First-principles data

PBEsol+DMFT predicts that B20 MnSi (+1.5% [001] uniaxial strain) has a calculated energy band gap of 0.00 eV. Experimentally, unstrained MnSi (P213) has a band gap of 0 eV (a metal, no gap).

DFT-PBEsol predicts that Ga13C2 in R-3m has a cell volume per atom of 19.3 Å³/atom.

DFT-r2SCAN predicts that B$_{2}$PSb in R3m has a Hill shear modulus of 115.0 GPa, a VRH-averaged elastic modulus E of 265.4 GPa, a stiffness matrix element C11 of 285.1 GPa, a stiffness matrix element C12 of 50.90 GPa and a stiffness matrix element C13 of 38.12 GPa.

DFT-r2SCAN predicts that LaTaN$_{2}$O in Fmmm (biaxial ε$_{∥}$ = +0.5%, (100) plane) has a calculated minimum vertical band gap of 1.099 eV. In experiments on unstrained LaTaN2O (alloy, Imma), the band gap is 2.0 eV (optical measurement).

rev-vdW-DF2+SOC predicts that MnIr$_{3}$O$_{8}$ in R-3m (+2% [11-20] uniaxial strain) has a mean density of states in a window of roughly ±0.4 eV centred on E$_{F}$ of 0.586 states/eV per atom, a highest spin magnetic moment among all atomic sites of 2.841 Bohr magnetons and a maximum on-site orbital magnetic moment (absolute value) of 0.050 Bohr magnetons.

DFT-HSE06 predicts that K$_{2}$ZrTaO$_{6}$ in Fm-3m (biaxial ε$_{∥}$ = +1.5%, (001) plane) has a cell volume per atom of 13.9 Å³/atom.

r2SCAN+SOC gives Hf3Nb3Pt2 in Pmm2 (-4.5% uniaxial strain along [010]) a cell volume per atom of 17.8 Å³/atom.

HSE06+D3 gives C10H6Cl2N2S2 in P-1 (at 3 GPa) a cell volume per atom of 11.0 Å³/atom. Measurements on C10H6Cl2N2S2 (P-1) at ambient pressure find a volume of 12.72 Å³/atom (153 K, diffraction).

MS-PBEl gives LuCo in Cmcm a calculated energy band gap of 0.00 eV.

DFT-r2SCAN predicts that YCuS$_{2}$ in C2/m has a hole effective mass (harmonic mean over directions) of 0.845 m_e, a Hill shear modulus of 34.22 GPa, a VRH-averaged elastic modulus E of 88.34 GPa, a Poisson's ratio (Voigt–Reuss–Hill average) of 0.291 and a longitudinal sound velocity v$_{l}$ (polycrystalline) of 5.146 km s⁻¹.

DFT-PBEsol predicts that BaCa$_{5}$O$_{6}$ in C2/m (lattice fixed to that of BaSr$_{5}$O$_{6}$) has a calculated energy band gap of 3.22 eV.

MS0 gives Ga4PBi3 in R3m (on the lattice of Ga4AsBi3) a mean density of states in a window of roughly ±0.2 eV centred on E$_{F}$ of 0.112 states/eV per atom.